Simulation summary

r²SCAN+rVV10 predicts that LiAsF₆·3H₂O (P6₃mc) has a formation energy from the elements of -1.81 eV per atom. r²SCAN+D4 predicts that LiCu5I6 (P3m1) (remark: or more) has a hole effective mass in the heaviest direction of 50 m_0. r²SCAN, from the optical spectrum predicts that NiGaAl (F-43m) has a plasma frequency of the Drude term of 8.31 eV. r²SCAN+rVV10, from the Fermi surface gives Pr₂Rh₂Cd (P4/mbm) a directionally averaged Drude plasma energy of 2.80 eV. r²SCAN gives Rh₄Ge₃Te₅ (R3) a magnetization M of 0.00 μ_B/atom. HSE predicts that nickel ditelluride (C2/c) has a theoretical band gap Eg of 0.88 eV. Measurements on NiTe2 (P-3m1) find a band gap of 0 eV (a metal, no gap). G0W0 with spin-orbit coupling predicts that Li₂SnGeS₄ (Cm) has a theoretical band gap Eg of 3.05 eV. r²SCAN gives Na₃LiBe₂F₈ (C2/c) a mean atomic volume of 10.6 Å^3/atom.